A15 Mo3Sn in Pm-3n (-2% biaxial strain in the (001) plane) was studied in HISS, where its N(E) within ~0.2 eV of E_F equals 0.448 states/eV per atom, its strain energy E_s equals 23.15 meV/atom and its ⟨σ_∥⟩ (tension positive) equals -11.83 GPa.

SnHg2GeAs3P in P1 was studied in HSE06, where its cell volume per atom equals 26.1 Å^3/atom.

In the lab, unstrained BiSBr (Pnma) shows a volume of 26.00 Å³/atom (diffraction). Within rVV10, BiSBr in P21/m (+0.8% biaxial strain in the (100) plane) is found to have a cell volume per atom of 30.8 Å^3/atom.

WLu2O6 in I-42m was studied in B1WC, where its calculated direct gap E_g,dir equals 5.720 eV.